Computed values

formula  symmetry  system  experiment  functional  result
magnesium zinc oxide MgZnO₂  P3m1, No. 156  P3m1 ordering, 33% unlike pairs  MgZnO2 (alloy, P63mc): band gap 4.5 eV (film)  r2SCAN0  computed energy gap 4.40 eV
W₄S₅Te₃  Cm, No. 8  -  -  PBE0+D3(BJ)-ATM  computed smallest direct gap 2.126 eV
Ga₄Sb₃P  P4̄3m, No. 215  -  -  PBEsol  unit-cell parameter a 5.935 Å; ρ_calc 5.363 g/cc; mean nearest-neighbour distance 2.499 Å; shortest P–neighbor distance in the first coordination shell 2.425 Å; longest P bond length in the first coordination shell 2.425 Å
magnesium cadmium zinc sulfide MgCd₂ZnS₄  P3m1, No. 156  uniaxial [112̄0] strain of +1.6%  -  PBEsol  m_h* (harmonic average over directions) 0.501 m₀; ΔE vs. the undeformed cell 0.890 meV per atom; σ_uniaxial (tensile > 0) 0.854 GPa
hafnium zirconium oxide HfZrO₄  P4̄m2, No. 115  (001) in-plane biaxial strain of +2%, no out-of-plane cell relaxation  -  HSE06@PBE  computed energy gap 5.96 eV
scandium bismuth aluminum oxide ScBiAl₂O₆  R3, No. 146  -  -  MACE-MPA-0 (machine-learned potential)  atomic volume 11.3 Å³ per atom
lanthanum silver antimonide LaAgSb₂  P4/nmm, No. 129  (100) biaxial strain, ε = -1.2%  -  PET-OMAD-S (machine-learned potential)  ΔE vs. the undeformed cell 2.250 meV per atom; avg. in-plane stress (+ = tension) -1.271 GPa
intermetallic Mn₂IrNi  C2/m, No. 12  -  -  PBEsol  magnetic moment per atom 0.00 μB/atom